Simulation summary

## rock-salt PbTe
PET-OMat-S (machine-learned potential) results
cell volume per atom: 35.5 Å^3/atom
experiment: volume = 33.90 Å³/atom (diffraction)